orthorhombic KY(TeO3)2 (space group Pnma, No. 62) by DFT (LDA) => cell length a 13.081 Å, unit-cell edge length b 6.008 Å, lattice parameter c 8.045 Å [observed: a = 13.563, b = 5.991, c = 8.56 Å (298 K, diffraction, on the paper's own axes)]
rhombohedral bismuth by RPBE => compression modulus 20 GPa [observed: bulk modulus 31.5 GPa (298 K, isothermal)]
marcasite-type FeSe2 (space group Pnnm) by AM05 => shear modulus of a randomly oriented polycrystal 104 GPa, effective isotropic Young modulus Y 249 GPa, Poisson's ratio of a randomly oriented polycrystal 0.199, second-order elastic constant C11 242 GPa, second-order elastic constant C12 53.2 GPa, second-order elastic constant C13 100 GPa
Ca4LaO(BO3)3 (space group Cm) by HSEsol => heat of formation -3.15 eV atom⁻¹
alpha-tin(II) selenide by r2SCAN, Reuss's bound, as under hydrostatic pressure => compression modulus 22 GPa [observed: bulk modulus 31.1 GPa (alpha-SnSe, GeS type, orthorhombic Pnma, synchrotron powder XRD in DAC)]
Cs2MgGe3Se8 (space group P212121) by DFT-HSE06 => calculated electronic band gap 2.64 eV [observed: band gap 2.04 eV (orthorhombic)]
BaCuB2O5 (space group C2) by DFT-PBE => cell length a 6.486 Å, unit-cell edge length b 9.243 Å, lattice parameter c 4.140 Å, unit-cell angle β 96.66 deg [observed: a = 6.485, b = 9.165, c = 3.971 Å (on the paper's own axes)]
monoclinic K3CdB5O10 (space group P2_1/c, No. 14) by r2SCAN0 => heat of formation -2.44 eV atom⁻¹
orthorhombic manganese(II) orthosilicate (space group Pnma, No. 62) by DFT-PBEsol => compression modulus 125 GPa [observed: bulk modulus 128.8 GPa (olivine, single crystal, 298 K, adiabatic, Hill average of single-crystal constants, resonance)]
orthorhombic caesium metavanadate (space group Pbcm, No. 57) by rev-vdW-DF2 => heat of formation -2.50 eV atom⁻¹
B1 barium selenide by HSE06+D3 => compression modulus 43 GPa [observed: bulk modulus 36 GPa (NaCl type, mean cation polyhedral modulus, equals crystal's by symmetry)]
pyrochlore neodymium zirconate by PBE+D3 (remark: the highest of several) => ωLO(q → 0) 652 1/cm